Computed values

Compound; Space group; Case; Method; Remark; Result; lab value
MgNi4Sb2; R-3m; -; DFT (r2SCAN); -; heat of formation -0.11 eV per atom; -
N-Nb2O5; -; biaxial ε∥ = -2.4%, (001) plane; hybrid DFT (HSE06); -; "longest O bond length in the first coordination shell 1.975 angstrom; relative change in the (001) interplanar spacing 1.035 %"; -
rock-salt AlN; -; -; DFT (LDA); -; harmonic average of the effective mass of holes over crystal directions 0.602 m0; -
ZrO2; P42/nmc, #137; +0.75% shear deformation between [100] and [001]; TASK; doubtful; harmonic average of the effective mass of holes over crystal directions 1.572 m0; -
C12H24P2Te2; P-1, #2; -; PET-OMAD-S+D3(BJ) (machine-learned potential); without LO-TO splitting; ω_max(Γ) 3052 cm-1; -
ZrSrO3; Cmcm, #63; -; DFT (r2SCAN); -; cell volume per atom 14.0 Å³/atom; ZrSrO3 (Pnma): volume = 13.79 Å³/atom (diffraction)
Bi5Ga2In3; P4/mmm, #123; -; DFT (r2SCAN); -; heat of formation 0.15 eV per atom; -
PdIrZr4P2; Pm, #6; -; DFT (PBEsol); -; D(E) averaged from about 0.2 eV below to about 0.2 eV above EF 0.626 states/eV per atom; -
Au2Mo; P6/mmm, #191; -; MACE-MPA-0 (machine-learned potential); -; "C44 36.09 GPa; Poisson's ratio from the Hill-averaged bulk and shear moduli 0.370; isotropic aggregate VP 3.917 km s⁻¹; polycrystalline transverse sound velocity 1.778 km s⁻¹; elastic Debye temperature θD 232.3 K"; -
C5H4N2O3S2; P-1, #2; biaxial ε∥ = -3.6%, (001) plane; CAM-B3LYP; -; calculated energy band gap 5.94 eV; -
C14H16Cu2N8S4; P-1, #2; -; HSE06+D3(BJ); -; calculated energy band gap 2.21 eV; -
GaAl4P5; I-4, #82; -; PBEsol+D3; -; harmonic average of the effective mass of holes over crystal directions 0.313 m0; -
SnFr2H6; P-3m1, #164; -; hybrid DFT (HSE06); -; calculated energy band gap 2.29 eV; -
Sc4TiMnPt6; P-3m1; -; BEEF-vdW; doubtful: it includes the strain energy of another functional's geometry; heat of formation -0.92 eV per atom; -
Au9CrSc2; P4/mmm, #123; -; DFT (PBEsol); -; cell volume per atom 17.3 Å³/atom; -
CuCN; P6mm, #183; biaxial ε∥ = +1.2%, (11-20) plane; BLYP; doubtful: it relaxed to a cell whose proportions differ from the given one's by over 8%; calculated direct gap Eg,dir 2.372 eV; -
W2HfSe8; P-3m1, #164; -; rev-vdW-DF2; -; min. optical phonon freq. at Γ (imag. as negative) -27.00 cm-1; -
Pd3Cu5Co; Imm2, #44; -; PBEsol+DMFT; -; "largest persistent d-electron local moment in the paramagnet 1.762 Bohr magnetons; maximum short-time (τ = 0) d-shell moment 1.903 Bohr magnetons"; -
InSr; Cmcm, #63; -; DFT (LDA); doubtful: it includes the strain energy of another functional's geometry; total energy with respect to the R-3m structure -107.1 meV/atom; -
InS; Pnnm, #58; ε = +1.5% along [001], all other strain components zero; hybrid DFT (HSE06); doubtful: a control may not isolate what it is meant to, or may not be quite as described; "calculated direct gap Eg,dir 2.643 eV; harmonic average of the effective mass of holes over crystal directions 0.710 m0; elastic strain energy 1.521 meV/atom; tension-positive uniaxial stress 1.187 GPa"; unstrained InS (orthorhombic, Pnnm): smallest direct gap = 2.58 eV (single crystal, 10 K, optical absorption)
MoV2Ge2; P4/mbm, #127; -; SevenNet-l3i5 (machine-learned potential); doubtful: it relaxed to a cell whose proportions differ from the given one's by over 8%; cell volume per atom 14.8 Å³/atom; -
AlGa2InSb4; I-4, #82; -; hybrid DFT (HSE06); -; "a-axis lattice constant 6.249 angstrom; unit-cell edge length c 12.47 angstrom; density 5.237 g cm⁻³; mean distance to the closest neighbouring atom 2.681 angstrom"; -
SrSe2; C2/c, #15; lattice parameters set to CaSe2 values; DFT (PBEsol); -; "mean distance to the closest neighbouring atom 2.627 angstrom; mean distance d_avg of the 8 nearest atoms from the Sr site 3.022 angstrom"; -
Zr8W; I4/mmm; -0.5% biaxial strain in the (001) plane; hybrid DFT (HSE06); -; calculated energy band gap 0.00 eV; -
MgSr4S5; I4/mmm, #139; -; DFT (PBEsol); -; harmonic average of the effective mass of holes over crystal directions 0.571 m0; -
Al6Cu3Pt; P3m1, #156; biaxial ε∥ = -1.2%, (0001) plane; EAM (force field); -; "elastic strain energy 2.083 meV/atom; mean in-plane stress σ∥ (positive = tensile) -1.768 GPa"; -
Ga3Y; Pm-3m, #221; -; DFT (r2SCAN); -; min. optical phonon freq. at Γ (imag. as negative) 76.83 cm-1; -
Ti5Ru3; Im-3m; -; PET-OMat-S (machine-learned potential); -; "G_VRH 57.17 GPa; Hill-averaged Young's modulus 154.2 GPa; C11 274.4 GPa; C12 117.9 GPa; C44 46.24 GPa; Poisson's ratio from the Hill-averaged bulk and shear moduli 0.349"; -
LaClAt2; R3m, #160; biaxial ε∥ = +1%, (0001) plane; rev-vdW-DF2; -; calculated direct gap Eg,dir 1.854 eV; -
Mo3WTa; Cm, #8; biaxial ε∥ = -1.2%, (001) plane; MACE-MPA-0 (machine-learned potential); -; "elastic strain energy 6.140 meV/atom; mean in-plane stress σ∥ (positive = tensile) -5.145 GPa"; -
LuCoGa5; P4/mmm; -; WC; -; D(E) averaged from about 0.2 eV below to about 0.2 eV above EF 0.278 states/eV per atom; -
Al4CuCo5; P4/mmm, #123; -; PET-OMat-S (machine-learned potential); -; "C44 138.9 GPa; Poisson's ratio from the Hill-averaged bulk and shear moduli 0.261"; -